{"compound": "alpha-PbO2-type SnO2", "space_group": "Pbcn", "system": "Ti substituting for Sn, 1 in 8", "method": "r2SCAN+D3(BJ)-ATM", "theoretical width of the largest electronic gap close to EF [eV]": 2.601, "theoretical occupied-unoccupied gap [eV]": 2.601, "experiment": "SnO2 (Pbcn): band gap = 3.74 eV (film, optical transmission)"}